Compound & Symmetry & Method & Result & observed \\
\hline
orthorhombic Zr$_3$HfN$_2$ & #38 & r2SCAN+rVV10 & DOS near E$_F$ (about ±0.2 eV) 0.423 states/eV per atom & - \\
cubic aluminum nitride & #216 & HSEsol & theoretical smallest valence-to-conduction band gap at the same k-point 5.657 eV & AlN (F-43m): smallest direct gap 5.93 eV (film, spectroscopic ellipsometry) \\